Formula  Space group  Case  Method  Average volume per atom [A^3/atom]  measured
Mg2Zn3O5  Imm2  +1% biaxial strain in the (010) plane  rigid-ion Morse (force field)  12.0  -
Hf5Ga3  P63/mcm  +2.4% biaxial strain in the (0001) plane  PET-MAD-S 1.6 (machine-learned potential)  20.1  unstrained Hf5Ga3 (P63/mcm): volume = 19.48 Å³/atom (diffraction)